First-principles data

When ThOSe in P4/nmm, #129 is calculated with HSEsol, the calculated min. direct gap is 1.39 eV. As measured, it has a band gap of 1.65 eV (single crystal, single-crystal optical absorption).
We ran PBE0 on LaRhO3 in Pnma, #62 and found that its cell volume per atom is 12.4 Å3/atom. When it is measured, the volume is 12.43 Å³/atom (294 K, diffraction).
When orthorhombic YFeO3 (r2SCAN+U relaxed structure) is calculated with PBE0, the calculated min. direct gap is 4.42 eV. When it is measured, the band gap is 2.6 eV.
When pyrochlore Nd2Zr2O7 is calculated with revTPSS, the heat of formation is -3.47 eV per atom. Experiment gives it a formation enthalpy of -4122 kJ/mol (298 K).
When cubic KTaO3 is calculated with GGA-PBEsol, the polycrystalline shear modulus G is 129 GPa, the orientation-averaged Young's modulus is 319 GPa, the isotropic Poisson's ratio is 0.238, the elastic constant C11 is 454 GPa, the elastic constant C12 is 77.6 GPa and the elastic constant C13 is 77.6 GPa. Experiment gives KTaO3 (Pm-3m) a shear modulus of 124 GPa, a Young's modulus of 316 GPa, a Poisson's ratio of 0.27, a C11 of 393.6 GPa and a C12 of 103 GPa (cubic, single crystal, 298 K).
When hambergite (Be2(BO3)(OH)) is calculated with r2SCANh, the calculated E_g is 7.47 eV.
We ran HSEsol on BeI2 in I4_1/acd, #142 and found that its calculated E_g is 5.01 eV.
When zinc blende HgTe is calculated with revTPSS, the TO(Γ) frequency is 98.1 cm-1. Experimentally, it has a zone-centre TO phonon of 14.6 meV (zincblende, 4 K).
We ran vdW-DF3-opt2 on RbPb2Br5 in I4/mcm, #140 and found that its cell volume per atom is 31.6 Å3/atom. Experimentally, RbPb2Br5 (I4/mcm) has a volume of 32.05 Å³/atom (diffraction).
When Sn4As3 in R-3m is calculated with revPBE, the cell volume per atom is 26.8 Å3/atom. Experimentally, Sn4As3 (R-3m) has a volume of 24.76 Å³/atom (diffraction).
We ran GGA-PBEsol on tetragonal CsO2 and found that its heat of formation is -0.92 eV per atom. In the lab, it shows a formation enthalpy of -286.2 kJ/mol (single crystal, 298 K).
We ran PBE0 on Be2C in Fm-3m and found that its K_0 is 213 GPa.
We ran r2SCAN0 on chalcopyrite CuInS2 in I-42d and found that its lattice parameter along the a axis is 5.516 angstrom and its length of lattice vector c is 11.145 angstrom. In experiments on it, a = 5.52, c = 11.06 Å (chalcopyrite).
When LiIn in Fd-3m, #227 is calculated with r2SCAN+D4, the K_0 is 41 GPa. In the lab, it shows a bulk modulus of 47 GPa.
We ran rev-vdW-DF2 on KEuPSe4 in P21/m and found that its magnetic moment is 0.99 Bohr magnetons per atom.
We ran PBE0 on Cs3Nb2AsSe11 in Cc, #9 and found that its calculated E_g is 2.70 eV.
When SrIn2O4 in Pnma, #62 is calculated with vdW-DF-cx, the cell volume per atom is 13.3 Å3/atom. Experimentally, SrIn2O4 (Pnma) has a volume of 13.10 Å³/atom (diffraction).
When ceria (CeO2) in Fm-3m is calculated with vdW-DF3-opt2 (remark: without LO-TO splitting), the highest-frequency Γ mode without LO–TO splitting is 431 cm-1. When it is measured, the highest zone-centre phonon is 462 cm⁻¹ (cubic fluorite, powder, Raman spectroscopy).
When Sr2Si5N8 in Pmn2_1, #31 is calculated with r2SCANh, the calculated E_g is 4.45 eV. Experimentally, it has an optical gap of 4.4 eV (approximate, reflection spectrum).
We ran RPBE on Cs2CrO4 in Pnma, #62 and found that its lattice parameter along the a axis is 8.878 angstrom, its b-axis lattice constant is 6.632 angstrom and its length of lattice vector c is 11.948 angstrom. Measurements on it find a = 8.363, b = 6.226, c = 11.135 Å (diffraction, on the paper's own axes).
When Ru2VSi in Fm-3m is calculated with LAK, the cell volume per atom is 13.2 Å3/atom.
We ran HSEsol on rutile CrO2 in P4_2/mnm, #136 and found that its local spin moment on Cr is 1.78 μB.
We ran OFR2 on defect chalcopyrite ZnGa2Se4 and found that its cell volume per atom is 23.6 Å3/atom.
When Ba3Sr2Ti5O15 in C2/m, #12 is calculated with HSE, the calculated E_g is 3.28 eV. When Ba0.6Sr0.4TiO3 (alloy, Pm-3m) is measured, the optical gap is 3.1 eV (ceramic, UV-vis absorption).